Simulation summary

| formula | space group | case | theory | remark | ionization potential [eV] | expt. |
|---|---|---|---|---|---|---|
| tetragonal aluminum tantalate (AlTaO₄) | I4₁md, #109 | (110) surface plane, slab thickness = 9.2 Å | vdW-DF-C09 | - | 7.92 | - |
| AgAlS2 | P3m1 | (11-20) surface, 12.2 Å film | r2SCAN | - | 6.02 | - |
| Janus SnSSe | P3m1, #156 | 2D slab, 1L nanosheet | r2SCAN | doubtful | 6.30 | - |
| HfO2 | P42/nmc | (100) surface, 7.1 Å film | LAK | - | 6.14 | - |
| rhombohedral bismuth telluride (Bi₂Te₃) | R3̄m, #166 | 2D slab, 1L nanosheet | LDA | - | 5.56 | Bi2Te3 (R-3m): ionisation energy 5.3 eV (photoemission threshold) |
| trigonal ordered GaSe₀.₅S₀.₅ | P3m1, #156 | 2D slab, number of layers: 4 | PBE+D3(BJ) | - | 5.34 | - |
| wurtzite GaN | P63mc | (10-10) surface, 8.4 Å film | PBE | - | 5.64 | GaN (P63mc): ionisation energy 7.5 eV (p-type; sum of electron affinity and band gap) |
| trigonal Al1 Ga1 In2 N4 | P3m1, #156 | (112̄0) surface plane, slab thickness = 8.4 Å | PBE | - | 5.31 | - |
| α-germanium selenide | - | 2D slab, number of layers: 2 | rev-vdW-DF2 | - | 4.71 | GeSe (orthorhombic (GeS-type, Pnma)): ionisation energy 5.47 eV (photoemission) |
| Ga2AlAsSb2 | Imm2 | (100) surface, 8.6 Å film | PBE | - | 4.70 | - |
| 3R-molybdenum disulfide | - | 2D slab, 1L nanosheet | PBE+D3(BJ) | - | 5.92 | MoS2 (2H monolayer, P63/mmc): ionisation energy 6.02 eV (monolayer, UPS) |
| marcasite iron disulfide | - | (010) surface plane, slab thickness = 8.1 Å | HSE06 | doubtful | 5.85 | - |
| B2 rubidium chloride | - | (110) surface plane, slab thickness = 8.2 Å | PBEsol+D3 | - | 5.08 | - |
| trigonal ordered Ga₀.₂₅Al₀.₇₅N | P3m1, #156 | (112̄0) surface plane, slab thickness = 7.9 Å | HSE06@PBE | - | 6.54 | - |
| tetragonal Ga1 N3 Sc2 | I4/mmm, #139 | (001) surface plane, slab thickness = 6.6 Å | BLYP | - | 3.19 | - |
| rhombohedral ordered Mg₀.₂₅Zn₀.₇₅O | R3m, #160 | (112̄0) surface plane, slab thickness = 4.8 Å | PBE+D3(BJ) | - | 5.70 | - |
| monoclinic C3 Ca1 Cd2 N6 | C2/m, #12 | (010) surface plane, slab thickness = 16.0 Å | LDA | - | 5.57 | - |
| rock-salt SnTe | Fm-3m | (001) surface, 15.7 Å film | HSEsol | - | 4.30 | - |
| monoclinic Ge1 Pb1 S3 | P2₁/c, #14 | 2D slab, 1L nanosheet | rev-vdW-DF2 | - | 6.08 | - |
| rhombohedral ordered In₀.₈Al₀.₂P | R3m, #160 | (112̄0) surface plane, slab thickness = 8.3 Å | r2SCAN | - | 5.60 | - |
| orthorhombic Al1 In1 N3 Sc1 | Imm2, #44 | (010) surface plane, slab thickness = 8.9 Å | PBE | - | 4.31 | - |
| orthorhombic Pb3 S1 Se1 Te1 | Imm2, #44 | (010) surface plane, slab thickness = 12.6 Å | PBE | - | 4.55 | - |
| Pb2Sn2SO3 | - | sheet | PBE | - | 4.47 | - |
| ScAlO3 perovskite | Pnma | (001) surface, 4.9 Å film | PBE | - | 6.29 | - |
| galena (lead sulfide) | - | (001) surface plane, slab thickness = 6.0 Å | PBEsol | - | 4.57 | PbS (Fm-3m): ionisation energy 5 eV (photoemission threshold) |
| orthorhombic In1 N3 Sc2 | Immm, #71 | (001) surface plane, slab thickness = 14.4 Å | LDA | - | 4.06 | - |
| Hf1 S2 Se2 Zr1 | - | 2D slab | PBE | - | 5.70 | - |
| monoclinic AlGaO₃ | C2/m, #12 | (100) surface plane, slab thickness = 11.8 Å | HSE06@PBE | - | 8.51 | - |
| rhombohedral As1 Ga4 P2 Sb1 | R3m, #160 | (112̄0) surface plane, slab thickness = 4.0 Å | PBEsol | - | 5.28 | - |
| beta-NbNO | - | (010) surface plane, slab thickness = 7.5 Å | PBEsol | - | 3.14 | - |
| trigonal ordered In₀.₅Ga₀.₅P | P3m1, #156 | (112̄0) surface plane, slab thickness = 4.0 Å | PBEsol | - | 5.61 | - |
| orthorhombic tantalum pentoxide (Ta₂O₅) | Cmmm, #65 | (010) surface plane, slab thickness = 13.0 Å | r2SCAN | - | 5.87 | - |